Formula; Space group; System; measured; Theory; Remark; Result
GaAl2P2As; P3m1; -1% uniaxial strain along [11-20]; -; GGA-PBEsol; -; "strain energy 0.835 meV/atom; uniaxial stress (+ tensile, − compressive) -1.230 GPa"
MoTe2; P-6m2; -; MoTe2 (P63/mmc): volume 24.96 Å³/atom (diffraction); rVV10; -; volume 27.3 Å³/atom
ZnSiSe3; R-3; -; -; LDA; "doubtful: it relaxed to a cell whose proportions differ from the given one's by over 8%; without LO-TO splitting"; highest Γ-point phonon frequency 420 cm⁻¹
Al2NP; Pmn21; external pressure of 12 GPa; -; r²SCAN; -; calculated minimum vertical band gap 0.709 eV